Computed values

Ca₄TaNbAs₆ (C2) | DFT (PBEsol) | density of electronic states g(E) within roughly 0.4 eV on either side of the Fermi level: 0.210 states/eV per atom
ScNiRh2B2 (Cccm) | DFT (r2SCAN) | mean Ni–neighbor distance (4 nearest neighbors): 2.126 angstrom
Ga₃AlP₂As₂ (R3m), +3% (112̄0) biaxial strain | DFT (PBEsol) | softest optical mode frequency at q = 0 (negative if unstable): 54.77 cm^-1
beta-As2Te3 (R-3m), -4.5% uniaxial strain along [0001], other dimensions held | HSE06+D3(BJ) | theoretical E_gap: 0.00 eV; vs observed: unstrained As2Te3 (monoclinic, C2/m): band gap 1.0 eV (0 K)
DyRh2PtB (P4/mmm) | PBEsol+SOC | total magnetic moment per atom: 0.97 μB per atom
YAuAl₂ (Cmcm) | r²SCAN+SOC | formation energy: -0.77 eV per atom
Al3BAs2P2 (Fmm2) | DFT (PBEsol) (remark: doubtful) | ε_∞ (isotropic average): 10.07 | n_∞ (orientational average): 3.173
Ca₂ThS₄ (Cmmm), uniaxial ε_[001] = -4.5%, ε_⊥ = 0 | DFT (r2SCAN) | softest optical mode frequency at q = 0 (negative if unstable): 62.69 cm^-1 | ε_∞ (isotropic average): 4.645 | n_∞ (orientational average): 2.155
orthorhombic WP, uniaxially strained by -2% along [100] | DFT (r2SCAN) | length of lattice vector a: 5.622 angstrom | unit cell dimension b: 3.279 angstrom | c lattice constant: 6.254 angstrom | ρ_calc: 12.38 g/cm3 | average nearest-neighbor distance: 2.448 angstrom | shortest P–neighbor distance in the first coordination shell: 2.448 angstrom; vs observed: WP (MnP-type orthorhombic, Pnma): a = 5.722, b = 3.243, c = 6.211 Å (300 K, Pnma setting, powder X-ray diffraction, on the paper's own axes); unstrained WP (Pnma): density 12.365 g/cm³ (X-ray)
In₄Ga₃Sb₇ (R3m) | PET-OMAD-S (machine-learned potential) | mean atomic volume: 32.0 Å3/atom
CaPd₂Sn (C2/m) | DFT (r2SCAN) | theoretical E_gap: 0.00 eV
HfTaW₂Mo₄ (P4/mmm) | PET-MAD-S 1.6 (machine-learned potential) | compression modulus: 193 GPa
Zr₂Si₂TeSe (P4mm), +1% (110) biaxial strain | hybrid DFT (HSE06) | mean atomic volume: 20.7 Å3/atom
BaBe₂P₂ (I4/mmm) | r²SCANh | mean atomic volume: 18.0 Å3/atom
K₂NaLiCu₄Se₄ (C2/m) | r²SCAN+D3(BJ) | conduction-band effective mass: 0.13 m₀
L12 Pt₃Al | WC | formation energy: -0.69 eV per atom; vs observed: Pt3Al (P4/mbm): formation enthalpy -280 kJ/mol (quoted from the de Boer 1988 and Pretorius 1991 compilations)